Calculated properties

WMo<sub>3</sub>SeTe<sub>7</sub> (P3m1) by r²SCAN+rVV10 → lattice parameter a 3.508 Å, lattice constant c 28.14 Å, calculated density 7.992 g cm⁻³, mean distance to the closest neighbouring atom 2.691 Å, shortest bond length from Te to its first coordination sphere 2.713 Å, maximum distance from Te to its first-shell neighbors 2.725 Å
Al4AsSb3 (R3m), +2% biaxial strain in the (0001) plane by GGA-PBEsol → lattice parameter a 4.356 Å, lattice constant c 41.40 Å, calculated density 4.013 g cm⁻³, mean distance to the closest neighbouring atom 2.608 Å, shortest bond length from Al to its first coordination sphere 2.469 Å, maximum distance from Al to its first-shell neighbors 2.669 Å
ordered Si<sub>0.5</sub>Sn<sub>0.5</sub> (Cm), ε<sub>biax</sub> = +1% in the (001) plane by GGA-PBEsol → lattice parameter a 14.13 Å, b 4.257 Å, lattice constant c 7.311 Å, calculated density 4.509 g cm⁻³, mean distance to the closest neighbouring atom 2.520 Å, shortest bond length from Sn to its first coordination sphere 2.589 Å
monoclinic MnSb<sub>2</sub>S<sub>4</sub>, ε<sub>biax</sub> = +0.75% in the (001) plane by r²SCAN+rVV10 → lattice parameter a 12.66 Å, b 3.830 Å, lattice constant c 14.94 Å, calculated density 4.292 g cm⁻³, mean distance to the closest neighbouring atom 2.507 Å, shortest bond length from Mn to its first coordination sphere 2.490 Å [lab value: MnSb2S4 (C2/m): a = 12.747, b = 3.799, c = 15.106 Å (single crystal, single-crystal X-ray diffraction, on the paper's own axes); unstrained MnSb2S4 (Pnma): density 4.512 g/cm³ (single crystal, 295 K, X-ray density, single-crystal X-ray diffraction)]